First-principles data

Mn3Ga intermetallic in Pm-3m by DFT-r2SCAN -> maximum local magnetic moment 3.63 μB, Js 0.00 T, magnitude of the spin polarisation of the Fermi-level density of states 0.0 %, ferromagnetic stabilization energy relative to the lowest competing magnetic order -68.8 meV per magnetic atom [experiment: Mn3Ga (D0_22, I4/mmm): saturation magnetisation 0.23 T (298 K); Mn3Ga (I4/mmm): ordered moment 3 μB (powder, for Mn, neutron diffraction)]
cesium iron ruthenium oxide Cs3Fe3Ru2O12 in P1 by r²SCAN+U -> maximum local magnetic moment 3.92 μB, Js 0.32 T, ferromagnetic stabilization energy relative to the lowest competing magnetic order -55 meV per magnetic atom
niobium iron silicide Nb2Fe3Si in P63/mmc by DFT-r2SCAN -> maximum local magnetic moment 2.29 μB, Js 0.00 T, magnitude of the spin polarisation of the Fermi-level density of states 0.0 %, ferromagnetic stabilization energy relative to the lowest competing magnetic order -23 meV per magnetic atom
Mn5Sb2O12 in R-3 by DFT-r2SCAN -> maximum local magnetic moment 4.05 μB, Js 0.00 T, ferromagnetic stabilization energy relative to the lowest competing magnetic order -26 meV per magnetic atom
CrMnSbO6 in P42nm by DFT-r2SCAN -> maximum local magnetic moment 2.46 μB, Js 0.00 T, ferromagnetic stabilization energy relative to the lowest competing magnetic order -23 meV per magnetic atom
scandium cobalt arsenide Sc3Co4As4 in Immm by DFT-r2SCAN -> maximum local magnetic moment 0.78 μB, Js 0.00 T, magnitude of the spin polarisation of the Fermi-level density of states 0.0 %, ferromagnetic stabilization energy relative to the lowest competing magnetic order -12 meV per magnetic atom
Cr3Cu2SbS8 in R-3m by DFT-r2SCAN -> maximum local magnetic moment 2.73 μB, Js 0.00 T, magnitude of the spin polarisation of the Fermi-level density of states 0.0 %, ferromagnetic stabilization energy relative to the lowest competing magnetic order -17 meV per magnetic atom
manganese copper phosphide MnCuP in P4/nmm by r²SCAN+rVV10 -> maximum local magnetic moment 3.56 μB, Js 0.00 T, magnitude of the spin polarisation of the Fermi-level density of states 0.0 %, ferromagnetic stabilization energy relative to the lowest competing magnetic order -243 meV per magnetic atom
ReMn6Ir6 in I4mm by DFT-r2SCAN -> maximum local magnetic moment 3.76 μB, Js 0.00 T, magnitude of the spin polarisation of the Fermi-level density of states 0.0 %, ferromagnetic stabilization energy relative to the lowest competing magnetic order -351 meV per magnetic atom
cobalt oxide Co9O10 in C2 by r²SCAN+U -> maximum local magnetic moment 2.71 μB, Js 0.05 T, ferromagnetic stabilization energy relative to the lowest competing magnetic order -108 meV per magnetic atom
SrMnP2O8 in C2/c by r²SCAN+U -> maximum local magnetic moment 2.54 μB, Js 0.00 T, ferromagnetic stabilization energy relative to the lowest competing magnetic order -3 meV per magnetic atom
CoIr2Zn intermetallic in P-6m2 by DFT-PBEsol -> maximum local magnetic moment 1.88 μB, Js 0.57 T, magnitude of the spin polarisation of the Fermi-level density of states 2 %, ferromagnetic stabilization energy relative to the lowest competing magnetic order 18 meV per magnetic atom
marcasite cobalt disulfide by DFT-r2SCAN -> maximum local magnetic moment 1.06 μB, Js 0.27 T, magnitude of the spin polarisation of the Fermi-level density of states 100 %, ferromagnetic stabilization energy relative to the lowest competing magnetic order 41 meV per magnetic atom [experiment: CoS2 (cubic pyrite, Pa-3): saturation moment per atom 0.3 μB; CoS2 (pyrite, Pa-3): ordered moment 0.9 μB (for Co, 2 K)]
potassium iron chloride K3Fe2Cl9 in Cm by r²SCAN+U+rVV10 -> maximum local magnetic moment 3.97 μB, Js 0.00 T, ferromagnetic stabilization energy relative to the lowest competing magnetic order -59.7 meV per magnetic atom
NpNi intermetallic in Fd-3m by DFT-r2SCAN -> maximum local magnetic moment 2.28 μB, Js 0.00 T, ferromagnetic stabilization energy relative to the lowest competing magnetic order -171 meV per magnetic atom
FeI2 in Pnnm by r²SCAN+U -> maximum local magnetic moment 3.64 μB, Js 0.00 T, ferromagnetic stabilization energy relative to the lowest competing magnetic order -32 meV per magnetic atom [experiment: FeI2 (P-3m1): ordered moment 3.7 μB (for Fe)]